Calculated properties

We ran SevenNet-0 (machine-learned potential) on PbZrN$_{2}$ in R$\bar{3}$m, rhombohedral and found that its min. optical phonon freq. at Γ (imag. as negative) is -131.8 cm⁻¹.
When SbAl$_{4}$PAs$_{4}$ in R3m, rhombohedral is calculated with PBEsol, the volume per atom is 24.1 Å3/atom.
We ran PBEsol on LaCoSiP in P4/nmm, tetragonal (using the LaIrSiP cell parameters) and found that its net spin moment is 0.09 μB per atom.
When MgIn$_{2}$Se$_{2}$Te$_{2}$ in C2, monoclinic is calculated with TASK, the electron effective mass is 0.29 mₑ.
When NiMoH$_{6}$ in R$\bar{3}$m, rhombohedral is calculated with WC (remark: doubtful: it includes the strain energy of another functional's geometry), the formation enthalpy is 0.26 eV/atom.
When RuVO$_{3}$ in R$\bar{3}$, rhombohedral is calculated with PBEsol+DMFT, the calculated energy gap is 0.00 eV.
We ran r²SCAN+D3(BJ) on TaMo3S7Te in P3m1 and found that its cell length a is 3.252 angstrom, its unit-cell edge length c is 24.88 angstrom, its mass density is 5.982 g/cm3, its average distance from each atom to its closest neighbor is 2.446 angstrom, its minimum first-shell distance around Mo is 2.391 angstrom and its longest Mo–X distance (X = first-shell neighbor) is 2.421 angstrom.
When CuSnSb$_{2}$ in I$\bar{4}$2d, tetragonal is calculated with PET-OMAD-S (machine-learned potential) (remark: without LO-TO splitting), the maximum zone-center phonon frequency (no LO-TO splitting) is 218 cm⁻¹.
When YGaI2Cl2 in P-1 (-1% biaxial strain in the (001) plane) is calculated with r²SCAN+rVV10, the volume per atom is 34.5 Å3/atom.
When Pb2ZrO2Se2 in I4/mmm (+2% uniaxial strain along [110]) is calculated with r²SCAN+SOC, the calculated energy gap is 1.30 eV.
We ran PBEsol on VAu$_{6}$Ni in P4/mmm, tetragonal and found that its mass density is 16.55 g/cm3, its average distance from each atom to its closest neighbor is 2.822 angstrom, its cell length a is 4.005 angstrom, its unit-cell edge length c is 8.076 angstrom and its average distance from the Ni site to its 12 nearest neighbors is 2.823 angstrom.
We ran HSE06 on KNa$_{2}$YCl$_{6}$ in R3, rhombohedral (biaxially strained by +3% in the (0001) plane, cell otherwise fixed) and found that its calculated smallest direct gap is 6.636 eV, its E$_{strain}$ is 5.588 meV atom⁻¹ and its average in-plane stress (tensile positive) is 1.140 GPa.
When metacinnabar (HgS) is calculated with HSE06+D3(BJ), the calculated energy gap is 0.47 eV. Experimentally, HgS (F-43m) has an optical gap of 0.54 eV (film, absorption edge from transmission and reflection).
We ran MGGAC on ScFeO$_{3}$ in P4mm, tetragonal and found that its net spin moment is 0.00 μB per atom.
We ran mBEEF on LuFeSi in P4/nmm, tetragonal and found that its calculated energy gap is 0.00 eV.
When C$_{10}$H$_{8}$Cl$_{2}$AuI$_{2}$N$_{2}$ in P$\bar{1}$, triclinic is calculated with EV93 (remark: doubtful: a missing or small moment may come from starting with too little spin, or none), the electronic density of states near the Fermi level (within about 0.4 eV) is 0.110 states/eV per atom.
When Pt3Ni4Cu in I4/mmm is calculated with rMS-RPBEl, the electronic density of states near the Fermi level (within about 0.2 eV) is 1.179 states/eV per atom, the spin polarisation near the Fermi level is -64.56 % and the maximum spin magnetic moment on a single atom is 0.779 μ_B.
When RuRh$_{4}$Ni$_{5}$ in P3m1, trigonal ((0001) biaxial strain, ε = +2.25%) is calculated with LDA, the electronic density of states near the Fermi level (within about 0.2 eV) is 1.819 states/eV per atom, the spin polarisation near the Fermi level is -27.76 % and the maximum spin magnetic moment on a single atom is 0.705 μ_B.
When Cd$_{5}$MgS$_{5}$Se in Cm, monoclinic is calculated with r2SCAN, the electron effective mass is 0.17 mₑ.
We ran r2SCAN on NiAs-type NbS (-0.75% [11$\bar{2}$0] uniaxial strain) and found that its avg. transverse strain ε$_{T}$ is 0.245 %.
When sphalerite-type CdSe ((110) biaxial strain, ε = +0.8%) is calculated with HSE12s, the calculated energy gap is 1.54 eV. Experiment gives unstrained CdSe (zincblende, F-43m) a band gap of 1.7 eV (300 K).
We ran PBEsol on Zr5Tl in Cmmm and found that its electronic density of states near the Fermi level (within about 0.2 eV) is 1.140 states/eV per atom.
When Ca$_{5}$Ga$_{2}$P$_{4}$ in Cmce, orthorhombic is calculated with PBEsol, the electronic density of states near the Fermi level (within about 0.4 eV) is 0.203 states/eV per atom.
When CrCu$_{3}$ in I4/mmm, tetragonal is calculated with PBEsol+SOC, the net spin moment is 0.00 μB per atom.
When BaCF in C2/m, monoclinic (under +1.5% shear between [100] and [010]) is calculated with PBEsol, the calculated energy gap is 3.17 eV.
We ran r2SCAN on Mg$_{4}$MnSe$_{4}$Te in I$\bar{4}$, tetragonal and found that its hole effective mass (harmonic mean over directions) is 0.552 mₑ, its G$_{H}$ is 16.21 GPa, its VRH Young's modulus is 43.68 GPa, its elastic stiffness coefficient c$_{11}$ is 65.38 GPa, its elastic stiffness coefficient c$_{12}$ is 36.19 GPa and its elastic stiffness coefficient c$_{13}$ is 41.37 GPa.
When C$_{10}$H$_{10}$I$_{4}$N$_{2}$Pt in C2/m, monoclinic is calculated with HISS (remark: doubtful), the hole effective mass (harmonic mean over directions) is 1.228 mₑ.
When Co3Al4 in I4/mmm (+1.5% biaxial strain in the (001) plane) is calculated with PBEsol, the cell length a is 3.036 angstrom, the unit-cell edge length c is 18.97 angstrom, the mass density is 5.407 g/cm3, the average distance from each atom to its closest neighbor is 2.441 angstrom, the minimum first-shell distance around Co is 2.390 angstrom and the longest Co–X distance (X = first-shell neighbor) is 3.036 angstrom.
When BaBi$_{4}$O$_{6}$Br$_{2}$ in I4/mmm, tetragonal is calculated with rVV10, the elastic stiffness coefficient c$_{33}$ is 41.93 GPa, the elastic stiffness coefficient c$_{44}$ is 18.97 GPa and the Poisson's ratio ν$_{H}$ in the Hill approximation is 0.270.
We ran HSE06 on Ag2CdSnSe3Te in Cm and found that its calculated smallest direct gap is 0.668 eV and its hole effective mass (harmonic mean over directions) is 0.224 mₑ.
We ran PBEsol on ScTa$_{2}$Ga$_{4}$ in I4/mmm, tetragonal and found that its electronic density of states near the Fermi level (within about 0.2 eV) is 0.389 states/eV per atom.
When C$_{6}$H$_{6}$O$_{7}$ in P2$_{1}$2$_{1}$2$_{1}$, orthorhombic is calculated with HSE06+D3(BJ) (remark: doubtful), the hole effective mass (harmonic mean over directions) is 6.875 mₑ.